Simulation summary

formula, space group, system, theory, remark, result, expt.
H6Na2Pt, "Fm-3m, No. 225", "(110) surface plane, 7.7 Å film", TPSS, -, electron affinity 2.32 eV, -
AgC2KMo2, "P-6m2, No. 187", -, PET-OMat-S (machine-learned potential), -, volume 15.5 Å³/atom, -
SnZnSe2, R3m, "sheet, 1 layer", PBE0@PBE, -, calculated smallest direct gap 2.932 eV, -
aluminum trihydride (AlH3), "Fd-3m, No. 227", "neutral Al-site vacancy, 64-atom cell", PBE, doubtful, net spin moment of the cell 1 μB, -
AgLi2, "R3m, No. 160", "(11-20) surface plane, 4.4 Å film", PBE, -, density of states within about 0.2 eV of the Fermi level 0.466 states/eV per atom, -
AlGa2N3, "P3m1, No. 156", -, HSE06, -, calculated widest gap near the Fermi level 3.703 eV; calculated gap between filled and empty levels 3.703 eV, "AlGa2N3 (alloy, P63mc): band gap = 4.09 eV (film, photoluminescence peak)"
In2AlAs3, Pm, -, r2SCAN+D3(BJ), doubtful: it includes the strain energy of another functional's geometry, formation energy -0.43 eV/atom, -
AlBNP, "P3m1, No. 156", "(11-20) surface plane, 6.3 Å film", r²SCAN, -, electron affinity 3.18 eV, -
AgCrSeTe, "Cm, No. 8", -, PBEsol, -, calculated band gap 0.00 eV, -
GeSeSn2Te2, "Cm, No. 8", "I dopant on a Te site (site 2 of 4), 25% I", SCAN, -, calculated gap between filled and empty levels 0.000 eV, -
tin(IV) oxide (SnO2), "P3221, No. 154", "(0001) surface plane, 10.6 Å film", HSE06@PBE, -, calculated smallest direct gap 3.310 eV, bulk SnO2 (P42/mnm): band gap = 3.62 eV (300 K)
Ag2CuSn, "Pmn21, No. 31", -, SevenNet-0 (machine-learned potential), -, formation energy 0.02 eV/atom, -